Calculated properties

platinum palladium silver silicide PtPdAgSi [#99]
functional: DFT-LDA
volume: 14.3 Å³/atom

tantalum niobium boride Ta$_{2}$NbB$_{4}$ [#71]
functional: mBEEF
volume: 10.2 Å³/atom

silver aluminum ditelluride (AgAlTe$_{2}$) [#115]
functional: rVV10
volume: 31.8 Å³/atom
observed: AgAlTe2 (I-42d): volume 29.31 Å³/atom (diffraction)

Be$_{3}$Cd$_{3}$Se$_{5}$Te [#156]
functional: r²SCAN
volume: 23.7 Å³/atom